Calculated properties

Compound; Symmetry; Functional; Result; experimental value
CH3NH3SnI3; R3m; r2SCAN+rVV10; calculated direct band gap 0.58 eV; -
BeSrSiO4; I-4; HSE06; calculated direct band gap 6.95 eV; -
MgCa2AsN; Ima2; HSE06; calculated direct band gap 1.73 eV; -
Sr3Cu2CN4; P-4m2; HSE06; calculated direct band gap 1.65 eV; -
BeLiF3; C2/c; HSE06; calculated direct band gap 10.89 eV; -
MgCsH3; R-3m; HSE06; calculated direct band gap 4.26 eV; -
SnCaTl2Te4; I-42m; r2SCAN+rVV10; calculated direct band gap 0.82 eV; -
MnNiTl2O6; R3; HSE06; "calculated direct band gap 2.43 eV; D_calc 9.25 g cm⁻³"; -
TlZn2BO3Br2; R3; HSE06; calculated direct band gap 5.11 eV; -
cristobalite-like BPO4; -; r2SCAN+rVV10; calculated direct band gap 8.53 eV; -
ThTeSeI2; C2/m; HSE06; calculated direct band gap 2.07 eV; -
KNaLi12S7; P-6; HSE06; calculated direct band gap 4.70 eV; -
LiK2OCl; P4/mmm; HSE06; calculated direct band gap 4.02 eV; -
CsTe2O6; R-3m; HSE06; calculated direct band gap 1.53 eV; band gap = 1.36 eV (powder, diffuse reflectance)
PbTeO3; P41; HSE06; calculated direct band gap 4.04 eV; -
SrMgZn4P4; P-3m1; HSE06; calculated direct band gap 1.89 eV; -
CsClF; I4/mmm; HSE06; "calculated direct band gap 5.00 eV; D_calc 3.49 g cm⁻³"; -
InGeSe; R-3m; HSE06; calculated direct band gap 0.75 eV; -
BiSI; P4/mmm; HSE06; calculated direct band gap 0.48 eV; BiSI (Pnma): smallest direct gap = 1.63 eV (room-temperature photoluminescence peak)
Li3CaNbO5; P1; HSE06; "calculated direct band gap 5.24 eV; D_calc 3.50 g cm⁻³"; -
TaLi5O5; C2/m; r2SCAN; calculated direct band gap 4.42 eV; -
Mo2InCsO8; R-3; HSE06; calculated direct band gap 5.53 eV; -
LuHBr2; R3m; HSE06; calculated direct band gap 4.71 eV; -
Ga2Zn3Se6; R3; HSE06; calculated direct band gap 2.23 eV; -